First-principles data

Lu₇O₂₄ThV₈ in Pm was studied in DFT (r2SCAN), where its V/N equals 11.1 Å³/atom.
Within r2SCAN+rVV10, CaCl₄Mg in I4₁/a is found to have a V/N of 23.6 Å³/atom.
Within DFT (r2SCAN), AlCoNb in Pnma is found to have a V/N of 14.1 Å³/atom.
Within r2SCAN+U+rVV10, Cu4WO5 in I4 is found to have a V/N of 12.9 Å³/atom.
ordered Ba₀.₅Ca₀.₅H₂ in P4/nmm was studied in HSEsol, where its V/N equals 15.3 Å³/atom.
S₂₄V₁₃ in P3̄1m was studied in DFT (r2SCAN), where its V/N equals 18.0 Å³/atom.
PtTi11O24 in Pmm2 was studied in r2SCAN+U, where its V/N equals 11.6 Å³/atom.
Within DFT (r2SCAN), GeHfTe in P4/nmm is found to have a V/N of 21.4 Å³/atom. As measured, it has a volume of 21.22 Å³/atom (diffraction).
Within DFT (r2SCAN), Tl3Ga5O12 in Ia-3d is found to have a V/N of 11.7 Å³/atom.
Within DFT (r2SCAN), Fe₇Mn₂Si₃ in Cmcm is found to have a V/N of 11.7 Å³/atom.
Within DFT (r2SCAN), CsSc₈Te₁₀ in Pmm2 is found to have a V/N of 31.3 Å³/atom.
Hf4In2C3 in P-3m1 was studied in r2SCAN+rVV10, where its V/N equals 16.0 Å³/atom.